Computed values

formula, symmetry, system, theory, result, experiment
Ag3Cu5, Cm, -, DFT (PBEsol), density of states within about 0.2 eV of the Fermi level 0.279 states/eV per atom, -
monoclinic ZrSSe, #8, lattice fixed to that of MoSSe, SOGGA, density of states within about 0.2 eV of the Fermi level 0.394 states/eV per atom, -
orthorhombic Co2PtPd, #47, lattice fixed to that of Co2PtCu, DFT (PBEsol), density of states within about 0.2 eV of the Fermi level 1.019 states/eV per atom; mean Fermi velocity 3.495 10⁵ m/s; spin polarisation near the Fermi level -62.72 %; largest spin moment on one atom 1.747 μB; magnetocrystalline anisotropy (positive for an easy axis) 0.335 meV/atom; magnetocrystalline anisotropy per volume (positive for an easy axis) 4.489 MJ/m³, -
cubic TiWMn4, #216, -, r²SCAN+rVV10, density of states within about 0.2 eV of the Fermi level 1.426 states/eV per atom, -
Sr2CuPd3P4, P-4m2, -, hybrid DFT (HSE06), density of states within about 0.2 eV of the Fermi level 0.306 states/eV per atom, -
hexagonal SnTe2, #186, ε_biax = -2% in the (0001) plane, LDA (VWN), density of states within about 0.2 eV of the Fermi level 0.513 states/eV per atom, -
monoclinic WAs2, #12, "+2.4% biaxial strain parallel to (001), zero out-of-plane strain", DFT (LDA), density of states within about 0.2 eV of the Fermi level 0.459 states/eV per atom, -
Ta4Rh, I4/m, -, DFT (PBEsol), density of states within about 0.2 eV of the Fermi level 0.661 states/eV per atom, -
monoclinic Ti2Ta2Nb2C3, #12, ε_biax = +1.5% in the (001) plane, DFT (PBEsol), "density of states within about 0.2 eV of the Fermi level 0.545 states/eV per atom; energy relative to the unstrained cell 7.421 meV/atom; mean in-plane stress, positive in tension 5.780 GPa", -
cubic Mn3Pt, #221, up-up-down magnetic order, DFT (LDA), density of states within about 0.2 eV of the Fermi level 0.680 states/eV per atom; mean Fermi velocity 3.665 10⁵ m/s; spin polarisation near the Fermi level -11.89 %; largest spin moment on one atom 2.391 μB, "Mn3Pt (Pm-3m): ordered moment = 3 μB (for Mn, give or take 0.3, at 77 K, by neutron diffraction, on a powder)"
tetragonal BaAg2As2, #139, pressure: 4 GPa, DFT (LDA), density of states within about 0.2 eV of the Fermi level 0.390 states/eV per atom, -
tetragonal AgIn6Sn, #123, -, r²SCAN+SOC, density of states within about 0.2 eV of the Fermi level 0.397 states/eV per atom, -